Calculated properties

ZrZnGa (F-43m) by GGA-PBEsol (remark: doubtful) => λ_ep 1.444, average distance an electron travels between collisions at 300 K 1.492 nm
TaP (tantalum phosphide) (Pnma, orthorhombic) by GGA-PBEsol => λ_ep 0.316, average distance an electron travels between collisions at 300 K 6.433 nm
TaMo3 (P2/m, monoclinic) by GGA-PBEsol => λ_ep 0.226, average distance an electron travels between collisions at 300 K 21.08 nm
Ti2MoSi6 (C222) by r²SCAN => λ_ep 0.244, average distance an electron travels between collisions at 300 K 14.50 nm
B4N3As (P3m1), +2.4% biaxial strain in the (0001) plane by r²SCAN (remark: doubtful: the k-mesh, or the interpolation on it, may be too coarse) => λ_ep 0.465
TiWN2 (Pmmn, orthorhombic) by GGA-PBEsol => λ_ep 0.145, average distance an electron travels between collisions at 300 K 15.56 nm
LaCuGaAl2 (Imm2, orthorhombic), on the lattice of LaPdGaAl2 by GGA-PBEsol => λ_ep 0.270, average distance an electron travels between collisions at 300 K 12.48 nm
Sr2Al3 (Fdd2, orthorhombic) by r²SCAN => λ_ep 0.779, average distance an electron travels between collisions at 300 K 2.154 nm
YNi4Si (Cmmm, orthorhombic) by GGA-PBEsol => λ_ep 0.265, average distance an electron travels between collisions at 300 K 8.312 nm
Mo5Al (Cmmm, orthorhombic), on the lattice of Nb5Al by GGA-PBEsol => λ_ep 0.813, average distance an electron travels between collisions at 300 K 2.098 nm
Pt (Fm-3m) by r²SCAN => λ_ep 0.679, average distance an electron travels between collisions at 300 K 5.106 nm; vs experiment: electron–phonon coupling constant 0.6 (empirical, from tunnelling, Tc and specific heat)
MgZrCuAg (F-43m, cubic), on the lattice of MgZrAuAg by r²SCAN => λ_ep 0.333, average distance an electron travels between collisions at 300 K 7.192 nm
Zr2MoPt (Fm-3m, cubic) by r²SCAN => λ_ep 0.157, average distance an electron travels between collisions at 300 K 16.42 nm
Ta5NbC2N4 (Amm2) by r²SCAN => λ_ep 0.368, average distance an electron travels between collisions at 300 K 7.600 nm
ZrNi4In (F-43m, cubic) by GGA-PBEsol => λ_ep 0.448, average distance an electron travels between collisions at 300 K 3.822 nm
Ta2WGe2Si4 (C222, orthorhombic) by GGA-PBEsol => λ_ep 0.219, average distance an electron travels between collisions at 300 K 12.88 nm
AgPtCu4 (F-43m, cubic) by r²SCAN => λ_ep 0.333, average distance an electron travels between collisions at 300 K 11.83 nm
V4C3O (Cmmm, orthorhombic) by r²SCAN => λ_ep 0.593, average distance an electron travels between collisions at 300 K 3.680 nm
HfTaW4 (Cmmm, orthorhombic) by r²SCAN => λ_ep 0.310, average distance an electron travels between collisions at 300 K 12.11 nm
Nb3TiC2N2 (Pmm2, orthorhombic), on the lattice of Nb3VC2N2 by GGA-PBEsol => λ_ep 1.103, average distance an electron travels between collisions at 300 K 2.789 nm
VMoP2 (Pmm2, orthorhombic), 3 + 3 superlattice by GGA-PBEsol => λ_ep 0.280, average distance an electron travels between collisions at 300 K 6.311 nm
face-centered cubic silver, -0.75% biaxial strain in the (110) plane by r²SCAN => λ_ep 0.138, average distance an electron travels between collisions at 300 K 50.80 nm; vs experiment: unstrained Ag (Fm-3m): electron–phonon coupling constant 0.13 (recommended thermodynamic lambda)
PtPd5 (P-6m2, hexagonal) by GGA-PBEsol (remark: doubtful) => λ_ep 0.636
TaTiSi4 (C2/m) by GGA-PBEsol => λ_ep 0.428, average distance an electron travels between collisions at 300 K 7.023 nm
HfAuZn2 (F-43m, cubic), on the lattice of HfPdZn2 by GGA-PBEsol => λ_ep 0.571, average distance an electron travels between collisions at 300 K 5.082 nm
TiNb2Sb (Ama2, orthorhombic) by GGA-PBEsol (remark: doubtful) => λ_ep 0.986, average distance an electron travels between collisions at 300 K 1.268 nm
Mo (Im-3m), -0.8% biaxial strain in the (110) plane by GGA-PBEsol => λ_ep 0.424, average distance an electron travels between collisions at 300 K 12.98 nm; vs experiment: unstrained Mo (Im-3m): electron–phonon coupling constant 0.41 (by McMillan's formula, inverted McMillan formula from Tc and the Debye temperature)
NbVMo2 (F-43m, cubic) by GGA-PBEsol (remark: doubtful: two programs disagree under PBEsol) => λ_ep 0.297
SrLaAgIn (F-43m, cubic) by r²SCAN => λ_ep 0.562, average distance an electron travels between collisions at 300 K 3.963 nm
CdZr3N (Pmmm, orthorhombic) by r²SCAN => λ_ep 0.370, average distance an electron travels between collisions at 300 K 4.917 nm
PtIrGe2 (Pmc21, orthorhombic) by r²SCAN => λ_ep 0.236, average distance an electron travels between collisions at 300 K 13.56 nm
RhIr3 (Cmmm, orthorhombic) by r²SCAN => λ_ep 0.439, average distance an electron travels between collisions at 300 K 7.249 nm